Computed values

- S in P3221: PBE+D3(BJ) static dielectric constant 6.1; vs measured: S (Fddd): static permittivity = 4 (low frequency)
- SrCa3Si8 in C222: PBE+D3(BJ) (remark: doubtful) density of states within about 0.4 eV of the Fermi level 0.279 states/eV per atom
- CsMo2N6 in Fd-3m, at 7.5 GPa: DFT (PBEsol) calculated band gap 0.00 eV
- rock-salt LiCl in Fm-3m, +2% biaxial strain in the (001) plane: DFT (PBEsol) static dielectric constant 14.3; vs measured: unstrained LiCl (Fm-3m): static permittivity = 11.95 (tabulated)